Simulation summary

Formula & Symmetry & System & Functional & Result & measured \\
\hline
wurtzite zinc(II) oxide & P63mc & under uniaxial strain of +0.75% in the [0001] direction & Tersoff (force field) & mean atomic volume 12 A^3/atom & unstrained ZnO (P63mc): volume 11.90 Å³/atom (298 K, diffraction) \\
wurtzite zinc(II) sulfide & P63mc & under biaxial strain of +2.25% in the (0001) plane, other dimensions fixed & PBEsol & frequency of the lowest Γ-point optical mode (negative values denote imaginary frequencies) 71.02 cm^-1 & - \\